Computed values

| Compound | Space group | Case | Method | Remark | Result | expt. |
|---|---|---|---|---|---|---|
| Sn5Si3 | P3m1 | at 2 GPa | DFT-PBE | - | lattice constant a 4.300 Å; lattice constant c 14.34 Å; density 4.901 g/cm³; mean distance to the nearest neighbour 2.595 Å | - |
| Sn2GeSi | Pmm2 | -1% biaxial strain in the (001) plane | PET-OMat-S (machine-learned potential) | - | energy relative to the unstrained cell 1.421 meV/atom; mean in-plane stress, positive in tension -0.783 GPa | - |
| GaScInN3 | P3m1 | - | SevenNet-l3i5 (machine-learned potential) | - | formation energy -0.5 eV/atom | - |
| In2GaAlP4 | P-4m2 | -1% biaxial strain in the (001) plane | DFT-r2SCAN | - | strain normal to the (001) plane 1.018 % | - |
| WMoO6 | Amm2 | - | DFT-PBEsol | without LO-TO splitting | highest zone-center phonon 968 cm-1 | - |
| Si3Ge5 | Cm | +1% biaxial strain in the (001) plane | DFT-r2SCAN | - | lattice constant a 14.80 Å; lattice constant b 3.969 Å; lattice constant c 6.789 Å; density 4.224 g/cm³; mean distance to the nearest neighbour 2.409 Å; shortest distance from Si to its first shell of neighbours 2.398 Å | - |
| RbAg3O2 | P-3m1 | - | revPBE | - | computed smallest direct gap 1.420 eV | - |
| InAlO3 | R3 | - | SevenNet-l3i5 (machine-learned potential) | without LO-TO splitting | highest zone-center phonon 643 cm-1 | - |
| K2Mn4O7 | P-31m | - | PBE+U | - | lattice constant a 5.268 Å; lattice constant c 7.086 Å | - |
| Ga5P3As2 | R3m | - | r2SCAN+D4 | - | computed smallest direct gap 1.643 eV | GaP0.6As0.4 (alloy, F-43m): smallest direct gap 2.16 eV (polycrystal, 1e+17 carriers per cm³, 300 K, electroreflectance) |
| WSeTe | - | 2D slab | DFT (LDA) | doubtful | electron affinity 3.4 eV | - |
| wurtzite indium mononitride | - | +1.5% uniaxial strain along [1-100], other dimensions held | DFT (LDA) | without LO-TO splitting | highest zone-center phonon 569 cm-1 | InN (F-43m): highest zone-centre phonon 457 cm⁻¹ (film, Raman scattering) |